DFT results

Within GGA-PBEsol, ordered Hf$_{0.25}$Ti$_{0.75}$O$_2$ (No. 115) is found to have a density of 6.238 g/cm³, an average nearest-neighbor distance of 1.933 Å, a lattice parameter along the a axis of 3.419 Å, a unit-cell parameter c of 10.25 Å and an average nearest-neighbor distance at the 4-coordinate Ti site of 1.917 Å.

Within LDA, antifluorite Na2S (Fm-3m) is found to have a V/N of 22 Å^3/atom. When it is measured, the volume is 23.39 Å³/atom (diffraction).

Pt4Pd (R-3m) (+1.6% biaxial strain in the (0001) plane) was studied in GGA-PBE, where its lattice parameter along the a axis equals 2.842 Å, its unit-cell parameter c equals 33.77 Å, its density equals 18.71 g/cm³, its average nearest-neighbor distance equals 2.781 Å, its shortest center-to-vertex distance in the Pd coordination polyhedron equals 2.776 Å and its maximum distance from Pd to its first-shell neighbors equals 2.842 Å.

Fe$_7$Mn (No. 65) (biaxially strained by -0.5% in the (010) plane) was studied in MEAM (force field), where its energy difference ΔE with respect to the unstrained lattice equals 0.611 meV/atom and its mean in-plane stress σ$_∥$ (positive = tensile) equals -1.675 GPa.

Within GGA-PBEsol, V$_9$Zr (No. 187) is found to have a DOS near E$_F$ (about ±0.2 eV) of 1.769 states/eV per atom.

Ruddlesden-Popper Ba2SnO4 (I4/mmm) (+3% biaxial strain in the (110) plane) was studied in rigid-ion Morse (force field), where its V/N equals 17 Å^3/atom. Experimentally, unstrained Ba2SnO4 (I4/mmm) has a volume of 16.17 Å³/atom (diffraction).

Within HSE06@PBE, ordered Cs$_{0.5}$Rb$_{0.5}$PbBr$_3$ (No. 123) (same cell size and shape as CsRbPb$_2$I$_6$) is found to have a computed lowest direct bandgap of 2.757 eV.

Within GGA-PBEsol, F$_6$HfLi$_2$ (No. 162) is found to have a density of 5.201 g/cm³, an average nearest-neighbor distance of 2.003 Å, a lattice parameter along the a axis of 4.952 Å, a unit-cell parameter c of 4.605 Å and an average nearest-neighbor distance at the 6-coordinate Hf site of 2.000 Å. In experiments on it, a = 4.975, c = 4.645 Å (293 K, diffraction).

Within rev-vdW-DF2, SeTeW (No. 187) (biaxially strained by -0.5% in the (0001) plane) is found to have a lattice parameter along the a axis of 3.398 Å, a unit-cell parameter c of 13.65 Å, a density of 9.500 g/cm³, an average nearest-neighbor distance of 2.641 Å, a shortest center-to-vertex distance in the Se coordination polyhedron of 2.566 Å and a maximum distance from Se to its first-shell neighbors of 2.566 Å.

zinc-blende AlP (biaxially strained by -0.8% in the (001) plane) was studied in GFN1-xTB (tight binding) (remark: without LO-TO splitting), where its highest-frequency Γ mode without LO–TO splitting equals 375 cm-1. Measurements on unstrained AlP (F-43m) find a zone-centre TO phonon of 54.6 meV (300 K).

AgBSe2 (Cm) (at 5 GPa) was studied in GGA-PBEsol, where its V/N equals 18 Å^3/atom.

O$_2$PbZn (No. 99) was studied in rev-vdW-DF2, where its V/N equals 17 Å^3/atom.

Within GGA-PBE, HfO$_3$Pd (No. 148) is found to have a DOS near E$_F$ (about ±0.2 eV) of 1.082 states/eV per atom.

ordered In$_{0.5}$Ga$_{0.5}$Se$_{0.75}$Te$_{0.25}$ (No. 156) was studied in PBE+D3(BJ), where its V/N equals 28 Å^3/atom.

Within GGA-PBEsol, wolframite-type O$_4$ScTa (biaxially strained by +0.8% in the (100) plane) is found to have a lattice parameter along the a axis of 4.754 Å, a unit-cell parameter b of 5.716 Å, a unit-cell parameter c of 5.138 Å, a density of 6.897 g/cm³, an average nearest-neighbor distance of 1.958 Å and a shortest center-to-vertex distance in the O coordination polyhedron of 1.899 Å.

Mg2CdZnSe4 (P4/mmm) was studied in SevenNet-l3i5 (machine-learned potential), where its lowest zone-centre optic mode frequency (negative when imaginary) equals -81.69 cm-1.

Within PBE+D3(BJ), ordered Bi$_2$Se$_{1.5}$Te$_{1.5}$ (No. 8) is found to have a mean distance between the Bi site and its first-shell neighbors of 2.982 Å.

ordered In$_{0.5}$Ga$_{0.5}$P$_{0.5}$As$_{0.5}$ (No. 7) (P1-type order, 50% pairs of dissimilar atoms) was studied in MACE-MPA-0 (machine-learned potential), where its energy relative to the I212121 ordering equals -2.880 meV/atom.

B$_2$S$_2$Te (No. 109) (at 1.5 GPa) was studied in GGA-PBE, where its lowest zone-centre optic mode frequency (negative when imaginary) equals 93.20 cm-1, its relative permittivity ε$_r$ (electronic contribution, averaged over directions) equals 8.491 and its directionally averaged long-wavelength refractive index equals 2.914.

Mg$_2$O$_3$Zn (No. 164) (+0.8% [1$\bar{1}$00] uniaxial strain) was studied in MACE-MPA-0 (machine-learned potential), where its V/N equals 10 Å^3/atom.

ordered AlTe$_{0.5}$Se$_{0.5}$ (No. 160) was studied in rVV10, where its harmonic average of the effective mass of holes over crystal directions equals 0.311 m_0, its Hill shear modulus equals 16.14 GPa, its E$_{VRH}$ equals 40.68 GPa, its elastic constant C$_{11}$ equals 77.15 GPa and its elastic constant C$_{12}$ equals 21.12 GPa.

Within HSE06@PBE, BaO$_6$PbZr$_2$ (No. 38) (at 6 GPa) is found to have a computed lowest direct bandgap of 5.279 eV.

Within rev-vdW-DF2, Cl$_2$Hg (No. 166) is found to have an elastic constant C$_{33}$ of 23.81 GPa, an elastic constant C$_{44}$ of 5.14 GPa and a ν (Hill average) of 0.414.

Within MACE-MPA-0 (machine-learned potential), Ta2Ru2PtCo3 (C2/m) is found to have a compression modulus of 263 GPa.